Calculated properties

BaZnAl3 [I4mm, tetragonal] by MACE-MPA-0 (machine-learned potential) (remark: without LO-TO splitting) => ω_max(Γ) 272 cm-1
Ni3SnN [Pm-3m, cubic], +1.5% biaxial strain in the (111) plane by MACE-MPA-0 (machine-learned potential) (remark: without LO-TO splitting) => ω_max(Γ) 400 cm-1
ScZn2Si [P4/mmm, tetragonal] by PET-OMat-S (machine-learned potential) (remark: without LO-TO splitting) => ω_max(Γ) 320 cm-1
delta-Pd2Al3, +1% biaxial strain in the (11-20) plane by EAM (force field) (remark: without LO-TO splitting) => ω_max(Γ) 310 cm-1
SrCa3Ge4 [Cm], +2% uniaxial strain along [100] by PET-OMAD-S (machine-learned potential) (remark: without LO-TO splitting) => ω_max(Γ) 210 cm-1
Pt5Sn [P-62m] by PET-OMat-S (machine-learned potential) (remark: without LO-TO splitting) => ω_max(Γ) 172 cm-1
Sc4As3S [Cmmm, orthorhombic], +1% biaxial strain in the (001) plane by r²SCAN (remark: without LO-TO splitting) => ω_max(Γ) 283 cm-1
AgCuZnSiSe4 [I-4], +1% biaxial strain in the (100) plane, other dimensions held by r²SCAN (remark: without LO-TO splitting) => ω_max(Γ) 392 cm-1
SiSSe [Cmmm, orthorhombic], at 8 GPa by rev-vdW-DF2 (remark: without LO-TO splitting) => ω_max(Γ) 593 cm-1
CdSiBr6 [R-3, rhombohedral] by SG4 (remark: without LO-TO splitting) => ω_max(Γ) 311 cm-1
Rb2SeBr4I2 [C2/m, monoclinic] by optB88-vdW (remark: without LO-TO splitting) => ω_max(Γ) 204 cm-1
Na2BaSrSb2 [P-4m2, tetragonal] by GGA-PBEsol (remark: without LO-TO splitting) => ω_max(Γ) 160 cm-1
Sn3S4Se2 [P3m1, trigonal] by r2SCAN+rVV10 (remark: without LO-TO splitting) => ω_max(Γ) 346 cm-1
In2GeS [R-3m, rhombohedral], on the lattice of In2SiS by HSE03 (remark: without LO-TO splitting) => ω_max(Γ) 180 cm-1
Cd3GeI8 [R-3m, rhombohedral], +0.5% biaxial strain in the (0001) plane by r2SCAN+rVV10 (remark: without LO-TO splitting) => ω_max(Γ) 151 cm-1
Sc2NiZn3 [R-3m, rhombohedral] by GGA-PBEsol (remark: without LO-TO splitting) => ω_max(Γ) 286 cm-1
Mo2B3 [Imm2, orthorhombic] by GGA-PBEsol (remark: without LO-TO splitting) => ω_max(Γ) 815 cm-1
Sr2Ag2AsPO8 [Amm2, orthorhombic], +1% uniaxial strain along [010] by r²SCAN (remark: without LO-TO splitting) => ω_max(Γ) 1014 cm-1
ZrNiSi2 [P4/nmm] by PET-OMat-S (machine-learned potential) (remark: without LO-TO splitting) => ω_max(Γ) 376 cm-1
Zn2GaAl3O8 [R-3m], -1.2% biaxial strain in the (0001) plane by GGA-PBEsol (remark: without LO-TO splitting) => ω_max(Γ) 747 cm-1
CuGeSbTe [R3m, rhombohedral], +1.2% shear strain between [0001] and [11-20] by GGA-PBEsol (remark: without LO-TO splitting) => ω_max(Γ) 232 cm-1
r-BN [R3m], at 3 GPa by rev-vdW-DF2 (remark: without LO-TO splitting) => ω_max(Γ) 1359 cm-1 [expt.: BN (rhombohedral, ABC stacking, R3m) at ambient pressure: highest zone-centre phonon 1366 cm⁻¹ (powder, Raman spectroscopy)]
Ti2Sn [I4/mmm, tetragonal] by HSE06 (remark: without LO-TO splitting) => ω_max(Γ) 282 cm-1
LuCoZn [Imma] by r²SCAN (remark: without LO-TO splitting) => ω_max(Γ) 277 cm-1
MgLaNi2P2 [P-3m1, trigonal], -1.5% biaxial strain in the (11-20) plane by r²SCAN (remark: without LO-TO splitting) => ω_max(Γ) 336 cm-1
ordered Cd0.25Hg0.75Te [Amm2, orthorhombic] by Stillinger-Weber (force field) (remark: without LO-TO splitting) => ω_max(Γ) 192 cm-1
Mn2OsSi [Pmmm], +2.4% biaxial strain in the (100) plane by GGA-PBEsol (remark: doubtful; without LO-TO splitting) => ω_max(Γ) 347 cm-1
beta-TeO3, -1.6% biaxial strain in the (10-10) plane by r²SCAN (remark: without LO-TO splitting) => ω_max(Γ) 864 cm-1
Zr2S4Br3Cl [P1, triclinic] by rVV10 (remark: without LO-TO splitting) => ω_max(Γ) 517 cm-1
GaBr2I [C2/m], at 4 GPa by HSE06+D3 (remark: without LO-TO splitting) => ω_max(Γ) 325 cm-1
B3AlSb4 [Pm, monoclinic] by PET-OMat-S+D3(BJ) (machine-learned potential) (remark: without LO-TO splitting) => ω_max(Γ) 578 cm-1
Mg2CdZnTe4 [P-4m2, tetragonal] by r²SCAN (remark: without LO-TO splitting) => ω_max(Γ) 291 cm-1